DFT results

Calculations on A-type lutetium oxide with CHGNet 0.3.0 (machine-learned potential) yield a volume of 12.7 Å³/atom. When Lu2O3 (I213) is measured, the volume is 14.02 Å³/atom (diffraction).
With PET-OMat-S (machine-learned potential), we obtain for InAl2N2As (space group P3m1, #156) a volume of 16.2 Å³/atom.
With SevenNet-0 (machine-learned potential), we obtain for LN-type zinc metatitanate a volume of 10.6 Å³/atom.
With MACE-MPA-0 (machine-learned potential), we obtain for Mg2CuO3 (space group Immm, #71) (-1.6% [010] uniaxial strain) a volume of 9.6 Å³/atom.